formula & space group & system & theory & remark & result & observed \\
\hline
orthorhombic CrVO$_4$ (chromium vanadate) & No. 65 & - & DFT-PBEsol & - & volume 9.5 Å3/atom & CrVO4 (Cmcm): volume = 11.38 Å³/atom (diffraction) \\
beta-tellurium trioxide & - & -2.4% uniaxial strain along [0001] & hybrid DFT (HSE06) & - & average electron effective mass 0.56 mₑ & - \\
Pt2Cu3 & R-3m & - & EAM (force field) & without LO-TO splitting & highest phonon wavenumber at q = 0 (without LO–TO splitting) 255 cm-1 & - \\
rhombohedral Pt-Cu-Ga compound Pt$_2$Cu$_2$Ga & No. 166 & - & PET-OMat-S (machine-learned potential) & - & VRH shear modulus G 46.86 GPa; Young's modulus (Voigt–Reuss–Hill average) 127.3 GPa; stiffness matrix element C11 245.5 GPa; stiffness matrix element C12 123.7 GPa; stiffness matrix element C13 96.14 GPa; stiffness matrix element C33 233.4 GPa & - \\
Hf4Zr2FeAs2 & Amm2 & - & MACE-MPA-0 (machine-learned potential) & - & volume 18.8 Å3/atom & - \\
tetragonal Co-Al compound CoAl$_2$ & No. 139 & - & DFT (LDA) & - & incompressibility 160 GPa & - \\
2H-barium nickelate & - & -1% biaxial strain in the (0001) plane & MACE-MPA-0 (machine-learned potential) & - & volume 13.4 Å3/atom & unstrained BaNiO3 (P63/mmc): volume = 13.20 Å³/atom (diffraction) \\
trigonal titanium tin hafnium sulfide Ti$_2$SnHfS$_8$ & No. 156 & - & hybrid DFT (HSE06) & - & average electron effective mass 0.86 mₑ & - \\
Sc2VAsO8 & Amm2 & +2.25% biaxial strain in the (001) plane & DFT (r2SCAN) & - & E$_{onset}$ (α = 10 μm⁻¹) 4.066 eV; reflectance R at λ = 589 nm 12.65 %; refractive index n (λ = 589 nm) 2.104; extinction coefficient k at 589 nm 0.000; refractive index n (λ = 193 nm) 2.111; extinction coefficient k at 193 nm 1.030 & - \\
HgF & Fm-3m & - & r2SCAN+D4 & - & density of states N(E) averaged over approximately E$_F$ ± 0.2 eV 0.429 states/eV per atom; mean Fermi speed 5.867 10⁵ m/s & - \\
monoclinic In$_3$AlP$_2$Sb$_2$ & No. 8 & - & hybrid DFT (HSE06) & - & calculated band gap 0.69 eV & - \\
tetragonal Rh-Ir-Al compound Rh$_3$IrAl$_4$ & No. 123 & at 5 GPa & vdW-DF-C09 & - & volume 13.1 Å3/atom & - \\